Calculated properties

GGA-PBEsol run on CoSe (cobalt(II) selenide) (space group No. 194), at 3 GPa finished: calculated band-gap energy = 0.00 eV
GGA-PBEsol run on tetragonal calcium titanium oxide (space group No. 140), uniaxial ε_[110] = -3%, ε_⊥ = 0 finished: calculated band-gap energy = 2.29 eV [measured: unstrained CaTiO3 (Pnma): band gap = 3.51 eV (powder, 295 K, UV-vis)]
WC run on Pd3Ni4Ge4Si (space group I4mm), -1% biaxial strain in the (001) plane finished: calculated band-gap energy = 0.00 eV
GGA-PBE run on LuNbO4 (lutetium niobate) (space group No. 115), at 2.5 GPa finished: calculated band-gap energy = 1.45 eV
PBE+SOC run on Cd4S3Se (space group No. 160) finished: calculated band-gap energy = 0.70 eV
GGA-PBE run on SiGe7 (space group Pmm2) finished: calculated band-gap energy = 0.00 eV
r²SCAN run on ScGaAl2N4 (space group P-42m) finished: calculated band-gap energy = 3.52 eV
PBE+D2 run on B6Sb5N (space group P31m) finished: calculated band-gap energy = 0.38 eV
HSE06@PBE run on Sn2S3Se (space group No. 44), (001) plane strained biaxially by +1.5% finished: calculated band-gap energy = 1.50 eV
PW91 run on In3AlP2As2 (space group No. 8), under biaxial strain of +2% in the (001) plane, other dimensions fixed finished: calculated band-gap energy = 0.37 eV
HSE run on AlBN2 (space group No. 156) finished: calculated band-gap energy = 5.47 eV
LDA+SOC run on SnTe2 (tin ditelluride) (space group No. 164), in the unit cell of PtTe2 finished: calculated band-gap energy = 0.00 eV